DFT results

orthorhombic lithium silver titanium sulfide Li2Ag2TiS4 (C222) | DFT (PBEsol) | volume 22.8 Å³ per atom
Ba5In (P4/mmm), -1.2% biaxial strain in the (100) plane | r2SCAN+SOC | volume 56.2 Å³ per atom
trigonal rubidium cadmium yttrium chloride RbCdYCl6 (P312) | r2SCAN-L | volume 31.7 Å³ per atom
tetragonal SiS2 (silicon disulfide) (P42/nmc) | r2SCAN+D3(BJ) | volume 20.7 Å³ per atom [lab value: SiS2 (I-42d): volume 21.34 Å³/atom (diffraction)]